crystal  symmetry  case  functional  remark  result  observed
cubic BaTiO3  Pm-3m, no. 221  -  optB88-vdW  -  calculated lowest direct band-gap energy E_dir 1.889 eV  band gap = 3.41 eV (thermal gap from high-temperature equilibrium conductivity (above 600 C), conductivity minimum vs PO2)
Gd2SbO2  I4/mmm, no. 139  -  DFT (PBEsol)  -  density of states N(E) averaged over approximately EF ± 0.2 eV 0.146 states/eV per atom; spin polarization ratio near the Fermi energy -6.55 %; maximum local spin moment 6.769 Bohr magnetons  -
KCrTeO6  P312  at 5 GPa  mTASK  -  hole conductivity effective mass (directional harmonic mean) 2.471 m_0; maximum local spin moment 1.434 Bohr magnetons  -
C5H9NO3S  P1  at 3 GPa  r2SCAN+rVV10  -  calculated lowest direct band-gap energy E_dir 4.483 eV  -
InS  P6_3/mmc, no. 194  -  HSE06+D3(BJ)  -  calculated lowest direct band-gap energy E_dir 1.640 eV; hole conductivity effective mass (directional harmonic mean) 0.359 m_0  InS (Pnnm): smallest direct gap = 2.45 eV (single crystal, 290 K, electroreflectance)
Ga2Al4As5P  P3m1  -  SevenNet-l3i5 (machine-learned potential)  -  heat of formation -0.46 eV atom⁻¹  -
MgGaSiN3  Cc, no. 9  -  r2SCAN meta-GGA  -  optical transition energy (median) 9.210 eV  -
Ti4GaC2S  P-6m2, no. 187  -  DFT (PBEsol)  without LO-TO splitting  ω_max(Γ) 647 cm⁻¹  -